SevenNet-l3i5 (machine-learned potential) predicts that intermetallic Ni3Pd [Fm-3m, #225] has a V/N of 12.0 A^3/atom.

LDA gives Al5PAs2Sb2 [R3m, #160] an orientationally averaged effective hole mass (harmonic average) of 0.262 m_e.

GFN1-xTB (tight binding) gives CoNi4Si10 [Immm] a V/N of 14.6 A^3/atom.

MACE-MPA-0 (machine-learned potential) gives intermetallic Rh2CoPtAl4 [P4/mmm, #123] a compression modulus of 199 GPa.

PBEsol predicts that barium cerium ruthenium oxide (Ba2CeRuO6) [Fm-3m, #225] has a magnetic moment per atom of 0.20 μB/atom.

LDA gives ordered Mg0.5Zn0.5O [P3m1, #156] ((0001)-plane biaxial strain: +3%) an average electron effective mass of 0.24 m_e.

PBE+D3(BJ) gives WMo3S7Se [P3m1, #156] ((0001)-plane biaxial strain: +1%) a perpendicular strain ε⊥ along the (0001) normal of -0.340 %.

rSCAN predicts that LiHTa2O6 [R3, #146] has an orientationally averaged effective hole mass (harmonic average) of 2.200 m_e.

PBE predicts that strontium vanadium oxide (SrVO3) [Pm-3m, #221] (using the SrMoO3 cell parameters) has a theoretical E_gap of 0.00 eV.

PBE predicts that intermetallic CuNb [Cmcm, #63] has a near-Fermi-level density of states (DOS, window half-width ≈ 0.2 eV) of 0.786 states/eV per atom.

rigid-ion Morse (force field) predicts that BaSrZrSnO6 [F-43m, #216] has a V/N of 14.2 A^3/atom.

LDA gives 1T-TiSe2 ((0001)-plane biaxial strain: +0.5%) a theoretical E_gap of 0.00 eV. In the lab, unstrained TiSe2 (1T, normal (undistorted) phase, P-3m1) shows a band gap of 0.08 eV (single crystal, ARPES).

PBE predicts that hexagonal CsMgCl3 [P63/mmc, #194] ((0001)-plane biaxial strain: -1.5%) has a lowest optical phonon frequency at Γ (imaginary shown as negative) of 31.60 cm⁻¹.

PBEsol gives β-Fe2PO5 [I41/amd] a V/N of 11.1 A^3/atom. In experiments on it, the volume is 11.13 Å³/atom (17 K, diffraction).

GFN1-xTB (tight binding) predicts that SnGe [P63mc] (at 6 GPa) has an enthalpy with the Pmma phase taken as zero of 53.98 meV per atom.

PBEsol predicts that intermetallic TiTaRu2 [P4/mmm, #123] (+1% axial strain in the [001] direction) has a near-Fermi-level density of states (DOS, window half-width ≈ 0.2 eV) of 0.780 states/eV per atom, a ⟨vF⟩ of 3.317 10⁵ m/s, an E(ε) − E(0) of 0.566 meV per atom and a uniaxial stress (tension positive) of 1.699 GPa.